First-principles data

2H-TaS2(0001) surface was studied in r2SCAN+D4, where its WF equals 6.0 eV. Experimentally, TaS2 (P63/mmc) has a work function of 5.6 eV.

Within the study of a defect (r2SCAN, against HSE06's band edges), Ca on Sc's site in Bi3ScO6 (R-3) is found to have a defect formation energy for a midgap Fermi level, minimized over the allowed atomic chemical potentials of -0.26 eV.

Within r²SCAN, the chlorine interstitial in Rh6Sc2P (Fm-3m, cubic) is found to have a binding energy of an extra chlorine atom to the host lattice of -2.41 eV, a lattice volume expansion due to a single chlorine interstitial of 18.3 Å³ and a net spin moment change of the simulation cell after inserting one chlorine atom of 0.00 Bohr magnetons.

rhombohedral beta-CuSCN was studied in DD-RSH-CAM with spin-orbit coupling, where its theoretical difference between the lowest direct and fundamental band gaps (E_dir − E_g) in DD-RSH-CAM equals 0.34 eV.